crystal  space group  case  lab value  functional  remark  theoretical band gap [eV]
cubic perovskite silver niobate  -  -  AgNbO3 (Pbcm): optical gap = 2.8 eV (roughly, at an unstated temperature, by optical absorption, on a polycrystal)  DD-r2SCANH+SOC  -  2.94
Pb₄MgTe₂SSe₂  I4mm  -  -  SCAN+rVV10  -  0.50
Zr₄CuNi  I422  -  -  HISS  -  0.00
double perovskite Ca₂NiWO₆(010) surface  -  8.3 Å thin film  -  r2SCAN meta-GGA  -  1.41
Sr₂SbBr  I4₁/amd  -  -  HSE12  -  1.85
VPd₂Au₂(110) surface  I4/mmm  7.8 Å thin film  -  HSE06 hybrid DFT  -  0.00
TiSbSe4  C2/m  -  -  r2SCAN+D3(BJ)  -  0.00
BeAg2SiTe4  I-4  -  -  GGA-PBEsol  -  0.84
SrCrMn₂F₈(010) surface  Cmmm  11.1 Å thin film  -  HISS  not the ground state  4.22
AgHg₂InS₄  I4̄2m  -  -  SCAN0  -  1.61
MgZn3Te4  -  (11-20) film, about 11 Å thick, with S for the outermost Te  -  r2SCAN meta-GGA  -  2.52
FePSe  P2₁/c  -  -  HSE06 hybrid DFT  -  0.94
TlMnSbI₆(112̄0) surface  P312  7.5 Å thin film  -  HSE06 hybrid DFT  -  3.17
Hf₂NiZnN(100) surface  P4/nmm  10.2 Å thin film  -  r2SCAN+SOC  -  0.00
SnHg3S4  P-43m  -  -  HSE06 hybrid DFT  -  1.02
Sc₅Si₃(101) surface  I4/mcm  11.9 Å thin film  bulk Sc5Si3 (P63/mcm): band gap = 0 eV (metallic, no gap)  GGA-PBEsol  -  0.00